First-principles data

| Formula | Symmetry | System | Method | Remark | Ionization potential (IP) [eV] | measured |
|---|---|---|---|---|---|---|
| MgCd2S3 | Imm2 | (010) surface, 12.2 Å film | HSE06@PBE | - | 6.96 | - |
| zinc-blende cadmium(II) telluride | - | (110) surface plane, 7.0 Å thin film | hybrid DFT (HSE06) | - | 5.71 | ionisation energy = 5.8 eV ((110) face) |
| 2H beta-gallium(II) selenide | - | atomically thin sheet, 1 monolayer | rev-vdW-DF2 | - | 6.05 | GaSe (phase not stated): ionisation energy = 5.4 eV |
| orthorhombic tridymite (silicon dioxide) | C222$_{1}$, orthorhombic | (110) surface plane, 4.4 Å thin film | HSE06@PBE | - | 9.74 | SiO2 (amorphous): ionisation energy = 9.4 eV |
| TaNbO5 | Pmn21 | (100) surface, 7.7 Å film | PBE+rVV10L | - | 6.53 | - |
| BiVC$_{2}$ | P6$_{3}$mc, hexagonal | atomically thin sheet, 1 monolayer | PBE+D3(BJ) | doubtful | 5.84 | - |
| AlB$_{3}$N$_{3}$P | Cm, monoclinic | (010) surface plane, 7.0 Å thin film | HSE06@PBE | - | 5.83 | - |
| Sb2Se2Te | R3m | sheet, 2 layers | HSE06@PBE | doubtful | 5.49 | - |
| Na2S | Pnma | (001) surface, 16.6 Å film | HSE06@PBE | - | 4.69 | - |
| tiemannite (mercuric selenide) | - | (110) surface plane, 4.3 Å thin film | hybrid DFT (HSE06) | - | 5.85 | HgSe (F-43m): ionisation energy = 5.8 eV (photoelectric threshold) |
| KO3Br | R3m | (11-20) surface, 17.8 Å film | DFT (LDA) | - | 6.69 | - |
| Ge$_{4}$SSe$_{3}$ | - | atomically thin sheet | DFT-PBEsol | - | 4.33 | - |
| RbLiO | P6$_{3}$/mmc, hexagonal | (11-20) surface plane, 3.4 Å thin film | DFT (LDA) | - | 2.10 | - |
| γ-InSe | R3m | sheet, 2 layers | DFT (LDA) | - | 5.86 | - |
| germanium (Ge) | Cmcm, orthorhombic | (001) surface plane, 13.2 Å film with H-terminated surfaces | DFT (r2SCAN) | - | 4.36 | - |
| Pb2SnSe2Te | Imm2 | (100) surface, 4.4 Å film | DFT-PBEsol | - | 4.56 | - |